First-principles data

Within HSE, ordered Ba$_{1.5}$Ca$_{0.5}$HfO$_{4}$ in P-3m1 is found to have a volume of 18 Å^3/atom.
ordered RhCoHgAl$_{0.75}$Ga$_{0.25}$ in P-43m (under 3 GPa pressure) was studied in PET-OMat-S (machine-learned potential), where its volume equals 15 Å^3/atom.
Within r²SCAN, NbRh in Pmma is found to have a volume of 16 Å^3/atom. When NbRh (Pmma) is measured, the volume is 15.25 Å³/atom (diffraction).
ordered AgZnAl$_{0.5}$Ga$_{0.5}$Se$_{3}$ in P1 was studied in r²SCAN+D3(BJ), where its volume equals 24 Å^3/atom.
Nb$_{5}$Au$_{2}$ in I4/mmm was studied in PET-OMat-S (machine-learned potential), where its volume equals 18 Å^3/atom.
Within r²SCAN, η-AuSn$_{4}$ in Ccce (orthorhombic Ccce starting geometry) is found to have a volume of 26 Å^3/atom. Measurements on AuSn4 (Aea2) find a volume of 24.84 Å³/atom (diffraction).
Within HSE, BaYCo4P4 in P4/mmm (at 3 GPa) is found to have a volume of 15 Å^3/atom.
Within HSE, Zr4PSe5 in C2/m (+0.8% biaxial strain in the (001) plane) is found to have a volume of 23 Å^3/atom.
NbMo$_{3}$SSe$_{7}$ in P3m1 was studied in rVV10, where its volume equals 21 Å^3/atom.
Within PET-OMat-S (machine-learned potential), CaInVF$_{6}$ in P312 (under uniaxial strain of -1% in the [0001] direction) is found to have a volume of 18 Å^3/atom.
Ga$_{5}$In$_{2}$P$_{4}$Sb$_{3}$ in R3m was studied in GGA-PBEsol, where its volume equals 25 Å^3/atom.
Within GGA-PBEsol, CaSnC$_{2}$O$_{6}$ in R-3 ((0001) plane strained biaxially by -1.5%) is found to have a volume of 13 Å^3/atom.
Within GGA-PBEsol, CaCoGe in P4/nmm (under 6 GPa pressure) is found to have a volume of 17 Å^3/atom.
Within r²SCAN, Al$_{2}$GaSb$_{2}$As in I4mm is found to have a volume of 22 Å^3/atom.
Within PET-MAD-S 1.6 (machine-learned potential), CaPt$_{2}$As in I-42d is found to have a volume of 26 Å^3/atom.
Within PET-MAD-S 1.6 (machine-learned potential), MgZnS2 in P3m1 is found to have a volume of 21 Å^3/atom.
Sc$_{2}$CoNiZn$_{2}$ in Pmna was studied in PET-OMat-S (machine-learned potential), where its volume equals 15 Å^3/atom.
Within GGA-PBEsol, In4AsSb3 in Pc is found to have a volume of 33 Å^3/atom.
C$_{2}$H$_{2}$Cl$_{4}$ in P2$_{1}$/c was studied in MACE-MPA-0+D3(BJ) (machine-learned potential), where its volume equals 18 Å^3/atom. Experimentally, it has a volume of 18.25 Å³/atom (150 K, diffraction).
ordered HfPtZn$_{0.75}$Cd$_{0.25}$ in P-1 ((010) plane strained biaxially by +1.2%) was studied in MACE-MPA-0 (machine-learned potential), where its volume equals 18 Å^3/atom.
Within rev-vdW-DF2, SiSe2 in P21/c is found to have a volume of 27 Å^3/atom. In experiments on SiSe2 (Ibam), the volume is 28.25 Å³/atom (diffraction).
Within GGA-PBEsol, YAu$_{2}$GaAl in P4/nmm is found to have a volume of 19 Å^3/atom.
Within HSEsol, Co$_{2}$Ag$_{2}$Ir$_{3}$ in Cm (remark: doubtful: it relaxed to a cell whose proportions differ from the given one's by over 8%) is found to have a volume of 14 Å^3/atom.
Within GGA-PBEsol, Si$_{4}$CSn$_{3}$ in Pmm2 ((001) plane strained biaxially by +1%) is found to have a volume of 22 Å^3/atom.
Within GGA-PBEsol, MoMn$_{2}$AlB$_{4}$ in Pmmm is found to have a volume of 9 Å^3/atom.
InGa$_{5}$P$_{2}$Sb$_{4}$ in P3m1 was studied in PET-MAD-S 1.6+D3(BJ) (machine-learned potential), where its volume equals 26 Å^3/atom.
Ru$_{6}$CuRhAl$_{16}$ in C2/m ((001) plane strained biaxially by +1%) was studied in GGA-PBEsol, where its volume equals 14 Å^3/atom.
Within GGA-PBEsol, BaBiAsO$_{6}$ in P312 is found to have a volume of 15 Å^3/atom.
Within r²SCAN, RuCu$_{7}$ in Fm-3m is found to have a volume of 12 Å^3/atom.
Within PET-OMat-S (machine-learned potential), Co$_{5}$Al$_{4}$Si in P4/mmm is found to have a volume of 11 Å^3/atom.
WC-type ruthenium monoboride (under 4.5 GPa pressure) was studied in PET-MAD-S 1.6 (machine-learned potential), where its volume equals 10 Å^3/atom.
Within GGA-PBEsol, TiMo$_{3}$Ge$_{8}$ in Pm is found to have a volume of 16 Å^3/atom.